First-principles data

| Crystal | Symmetry | Case | Method | Remark | Result | measured |
|---|---|---|---|---|---|---|
| wurtzite boron phosphide | - | -1% biaxial strain in the (0001) plane | HSE06 | - | computed energy gap 1.63 eV | unstrained BP (adamantine, F-43m): band gap 2.0 eV (300 K) |
| cubic Hf₄CN₃ | Pm3̄m | - | PET-OMAD-S (machine-learned potential) | - | compression modulus 260 GPa | - |
| cubic LiZnN (lithium zinc nitride) | F4̄3m | at 5 GPa | HSE03 | - | computed smallest direct gap 1.944 eV | LiZnN (F-43m) at ambient pressure: band gap 1.91 eV (at an unstated temperature) |
| alpha-cristobalite SiO2 | P41212 | at 3 GPa | PBEsol | without LO-TO splitting | maximum zone-center phonon frequency (no LO-TO splitting) 1145 1/cm | SiO2 (P41212) at ambient pressure: highest zone-centre phonon 1196 cm⁻¹ (powder, infrared spectroscopy) |